Calculated properties

hybrid DFT (HSE06) run on Cu3AgCd2Sn2Se8 (space group C2) finished: calculated band gap = 0.61 eV
HSE12s run on Ir-Ni-Rh-Al compound IrNiRhAl4 (space group #38) finished: calculated band gap = 0.00 eV
DFT (LDA) run on ZnO (space group I4/m) finished: calculated band gap = 1.05 eV; vs lab value: ZnO (P63mc): band gap = 3.4 eV
DFT (LDA) run on Mg-Y-Ag-Zn compound Mg3Y3AgZn2 (space group #189), (10-10) surface plane, 12.9 Å film finished: calculated band gap = 0.00 eV